Within LDA, trigonal AlAgS2 in P3m1 (under biaxial strain of -2.4% in the (11-20) plane) is found to have a theoretical E_g of 1.56 eV. Measurements on unstrained AlAgS2 (I-42d) find a band gap of 3.13 eV (single crystal, room-temperature gap). trigonal Al2YSc3N6 in P-3m1 was studied in DD-RSH-CAM, where its theoretical E_g equals 1.33 eV. orthorhombic ReTi2V9 in Cmmm (under biaxial strain of +3% in the (010) plane) was studied in HSE03, where its theoretical E_g equals 0.00 eV. LiGaSe2 in I-42d was studied in r2SCAN+D3(BJ)-ATM, where its theoretical E_g equals 2.76 eV. When it is measured, the band gap is 3.3 eV (powder, diffuse reflectance).